Calculated properties

According to DFT (r2SCAN), TaPd<sub>2</sub>Au (I4/mmm, tetragonal) (on the lattice of TaPd2Cu) has a bulk modulus of 332 GPa.
When unstrained SiO2 (P42/mnm) is measured, the optical gap is 8.75 eV (single crystal, 290 K, optical absorption threshold). According to hybrid DFT (HSE06), silica (I4<sub>1</sub>/amd, tetragonal) (+0.5% uniaxial strain along [100]) has a calculated smallest direct gap of 7.466 eV.
According to DFT (r2SCAN), Mg2Zn3Se5 (Imm2) has a volume of 24.1 Å³ per atom.
At the DFT-PBEsol level, TiWO<sub>5</sub> (Pmc2<sub>1</sub>, orthorhombic) shows a lowest optical phonon at the zone centre (negative if imaginary) of 26.95 cm⁻¹.
At the DFT-PBEsol level, CrTi2NbN4 (Cm) (spins 120° spiral) shows a lattice constant a of 5.145 Å, a lattice constant b of 2.972 Å, a lattice constant c of 9.969 Å, a density of 6.560 g/cm³ and a mean distance to the nearest neighbour of 2.085 Å.
At the DFT (LDA) level, ScTaMoIr (F-43m, cubic) (on the lattice of TiTaMoIr) shows a density of states within about 0.2 eV of the Fermi level of 0.899 states/eV per atom and a mean Fermi velocity of 3.448 10⁵ m/s.
According to DFT (r2SCAN), Mg6BiSbN (F-43m) (+2% biaxial strain in the (001) plane) has a density of states within about 0.2 eV of the Fermi level of 0.382 states/eV per atom, an energy relative to the unstrained cell of 1.129 meV/atom and a mean in-plane stress, positive in tension of 0.655 GPa.
At the hybrid DFT (HSE06) level, InYSe<sub>2</sub> (C2/c, monoclinic) (remark: doubtful: it includes the strain energy of another functional's geometry) shows a formation energy of -1.21 eV per atom.
According to r2SCAN+rVV10, Fe<sub>2</sub>WCSn (P4/mmm, tetragonal) (-1% biaxial strain in the (001) plane) has a volume of 12.8 Å³ per atom.
According to PET-OMat-S (machine-learned potential), Fe<sub>7</sub>RhNi<sub>2</sub> (P3m1, trigonal) (remark: without LO-TO splitting) has a highest zone-center phonon frequency of 299 cm⁻¹.
At the DFT-PBEsol level, Co<sub>5</sub>Al<sub>7</sub> (Amm2, orthorhombic) (+3% shear strain between [100] and [010]) shows a net magnetic moment of 0.06 μB per atom.
According to DFT (r2SCAN), Rh<sub>2</sub>Pd<sub>3</sub> (R-3m, rhombohedral) (at 2 GPa) has a lattice constant a of 2.732 Å, a lattice constant c of 33.31 Å, a density of 12.15 g/cm³, a mean distance to the nearest neighbour of 2.686 Å, a shortest distance from Rh to its first shell of neighbours of 2.624 Å and a longest distance from Rh to its first shell of neighbours of 2.732 Å.